MoCaO₄ in P4/nbm was studied in PBEsol, where its E_form equals -2.55 eV per atom. As measured, MoCaO4 (I41/a) has a formation enthalpy of -1541.4 kJ/mol (single crystal, 298 K). Within r²SCAN, TiMnF₆ in Fm-3m (uniaxial strain ε = -2% along [111]) is found to have a softest optical mode frequency at q = 0 (negative if unstable) of -45.01 cm^-1. AlGa₂NP₂ in I-4m2 (uniaxial strain ε = +1.5% along [001]) was studied in r²SCAN, where its calculated smallest direct gap equals 0.932 eV. MgYAl4 in P-3m1 was studied in HSE12s, where its calculated band gap Eg equals 0.00 eV. Be₂Na₂PAs in P-6m2 was studied in r²SCAN, where its calculated band gap Eg equals 1.55 eV. Within PBEsol, ZnY₂Si₂ in Immm is found to have a softest optical mode frequency at q = 0 (negative if unstable) of 89.32 cm^-1, a dimensionless electron–phonon coupling λel-ph of 0.573 and a 300 K electron mean free path of 3.685 nm. Ba2PtO4 in Cmmm was studied in LDA (remark: doubtful: it includes the strain energy of another functional's geometry), where its E_form equals -1.98 eV per atom. Within LDA, PbLi₂GeS₃Se in Cm (+2% biaxial strain in (010), no Poisson relaxation) is found to have a calculated band gap Eg of 1.80 eV. Within r²SCAN, Pb₂HfGeO₈ in Cmm2 is found to have a crystallographic density Dx of 8.867 g/cm3, an average nearest-neighbor distance of 1.993 angstrom, a cell length a of 6.767 angstrom, a length of lattice vector b of 6.774 angstrom, a c lattice constant of 6.484 angstrom and an average distance from the Pb site to its 6 nearest neighbors of 2.174 angstrom. Within r²SCAN, InCdTi₁₀ in C2/m (uniaxial strain ε = -1% along [100]) is found to have a near-Fermi-level density of states (DOS, window half-width ≈ 0.4 eV) of 1.226 states/eV per atom, an E_strained − E_unstrained of 0.423 meV atom⁻¹ and a uniaxial stress σ (positive in tension) of -0.637 GPa. Within r²SCAN, HgRbCsF₆ in P3m1 is found to have a cell length a of 6.185 angstrom, a c lattice constant of 4.972 angstrom, a crystallographic density Dx of 5.373 g/cm3 and an average nearest-neighbor distance of 2.295 angstrom. HgBe₃S₃Se in R3m was studied in PBEsol, where its volume equals 17.1 Å3/atom. InTiHf₃ in Imm2 (under uniaxial strain of +3% in the [100] direction, other dimensions fixed) was studied in r²SCAN, where its average nearest-neighbor distance equals 3.013 angstrom, its minimum first-shell coordination distance d_min of In equals 3.096 angstrom and its longest In–neighbour distance in the first coordination sphere equals 3.355 angstrom. Within MVS, YLiSeTe in P3m1 (lattice fixed to that of LiScSeTe) is found to have a calculated smallest direct gap of 2.990 eV. Sb2AsS2 in C2/m (at 2 GPa) was studied in r2SCAN+D3(BJ), where its cell length a equals 10.63 angstrom, its length of lattice vector b equals 3.926 angstrom, its c lattice constant equals 12.18 angstrom, its crystallographic density Dx equals 5.488 g/cm3, its average nearest-neighbor distance equals 2.458 angstrom and its minimum first-shell coordination distance d_min of S equals 2.435 angstrom. When Sb2AsS2 (paakkonenite, C2/m) at ambient pressure is measured, the density is 5.21 g/cm³. LiCu2Si in Fm-3m (at 15 GPa) was studied in LDA, where its volume equals 10.0 Å3/atom. Measurements on LiCu2Si (Fm-3m) at ambient pressure find a volume of 12.04 Å³/atom (diffraction).